{"formula": "2H-tungsten diselenide", "xc": "rSCAN", "calculated lowest direct bandgap [eV]": 1.671, "lab value": "smallest direct gap = 1.62 eV (spectroscopic ellipsometry)"}
{"formula": "Ta2NbW3", "sg": "Cmmm, orthorhombic", "case": "(001) in-plane biaxial strain of +2%", "xc": "r2SCAN", "maximum distance from Ta to its first-shell neighbors [Å]": 2.864, "lattice strain Δd/d0 of the (001) planes [%]": -2.012}
{"formula": "Rb2InGaSe4", "sg": "I-42m, tetragonal", "xc": "PBEsol", "compression modulus [GPa]": 23}
{"formula": "CrOCl (chromium(III) oxychloride)", "case": "nanosheet, biaxial in-plane strain ε = +0.8%", "xc": "HSE06", "largest on-site spin moment [Bohr magnetons]": 2.935}
{"formula": "δ-AuSn", "case": "(10-10) in-plane biaxial strain of +3%", "xc": "PBEsol", "average volume per atom [Å³ per atom]": 22.9, "lab value": "unstrained AuSn (P63/mmc): volume = 22.35 Å³/atom (diffraction)"}
{"formula": "MgCdZn2S4", "sg": "P3m1, trigonal", "case": "uniaxial strain ε = -1.5% along [11-20]", "xc": "PBE+D3(BJ)", "hole effective mass (harmonic mean over directions) [m0]": 0.549, "strain energy per atom [meV/atom]": 0.970, "applied uniaxial stress (σ > 0 for tension) [GPa]": -0.990}
{"formula": "C5Si7", "sg": "P3m1, trigonal", "case": "under an applied pressure of 3 GPa", "xc": "PBE+D3(BJ)", "calculated band gap Eg [eV]": 0.00}
{"formula": "MgSc2ZrO6", "sg": "P4/mmm", "xc": "PBE0", "calculated band gap Eg [eV]": 1.09}
{"formula": "simple cubic tin", "case": "under an applied pressure of 1 GPa", "xc": "r2SCAN", "compression modulus [GPa]": 58, "lab value": "Sn (I41/amd) at ambient pressure: bulk modulus = 58.2 GPa (cast)"}
{"formula": "NbWS2Se2", "sg": "Cm, monoclinic", "xc": "r2SCAN+rVV10", "calculated band gap Eg [eV]": 0.00}
{"formula": "YInAlN3", "sg": "C2/m, monoclinic", "xc": "MACE-MPA-0 (machine-learned potential)", "average volume per atom [Å³ per atom]": 12.4}
{"formula": "KHg", "sg": "P-1, triclinic", "case": "+3% (001) biaxial strain, out-of-plane dimension fixed", "xc": "PBE", "density of states N(E) averaged over approximately EF ± 0.2 eV [states/eV per atom]": 0.471}
{"formula": "HfSi7C8", "sg": "P3m1", "xc": "GFN1-xTB (tight binding)", "hole effective mass (harmonic mean over directions) [m0]": 1.651}
{"formula": "CdIn2S4 (cadmium indium sulfide)", "sg": "Fd-3m, cubic", "xc": "BLYP", "hole effective mass (harmonic mean over directions) [m0]": 0.973, "lab value": "hole mass = 0.3 m_e"}
{"formula": "Ba2TiSnO6", "sg": "P4/mmm", "case": "+1% biaxial strain in the (110) plane", "xc": "r2SCAN", "remark": "doubtful", "hole effective mass (harmonic mean over directions) [m0]": 1.198}
{"formula": "Mg3Zn2CdS3Se3", "sg": "P31m, trigonal", "case": "uniaxial strain ε = +1.2% along [0001]", "xc": "PBEsol", "calculated band gap Eg [eV]": 1.69}
{"formula": "YPt5", "sg": "P6/mmm", "xc": "PBE+SOC", "density of states N(E) averaged over approximately EF ± 0.2 eV [states/eV per atom]": 0.709}
{"formula": "HfW3Mo2N6", "sg": "C2/m, monoclinic", "case": "under an applied pressure of 4 GPa", "xc": "PBE", "density of states N(E) averaged over approximately EF ± 0.4 eV [states/eV per atom]": 0.372}
{"formula": "cubic NaTaO3", "sg": "Pm-3m", "xc": "GW (G0W0@PBE)", "calculated band gap Eg [eV]": 3.41, "lab value": "NaTaO3 (perovskite, Pnma): band gap = 4.0 eV (powder, diffuse reflectance)"}
{"formula": "HgSiCS", "sg": "P3m1", "xc": "PBEsol", "remark": "without LO-TO splitting", "top zone-centre optical mode [cm⁻¹]": 647}
{"formula": "InGa3Te2Se2", "sg": "P3m1", "case": "-2.4% biaxial strain in the (0001) plane, other dimensions held", "xc": "HSE06@PBE", "calculated band gap Eg [eV]": 1.06}
{"formula": "Rb2KVF6", "sg": "Fm-3m", "xc": "PBEsol", "calculated band gap Eg [eV]": 0.00}
{"formula": "Ru2PdNiSi8", "sg": "P2/m, monoclinic", "xc": "PET-OMat-S (machine-learned potential)", "compression modulus [GPa]": 150}
{"formula": "In3GaTe2S2", "sg": "P3m1, trigonal", "case": "(0001) in-plane biaxial strain of -0.75%", "xc": "PBE+D3(BJ)", "average volume per atom [Å³ per atom]": 29.1}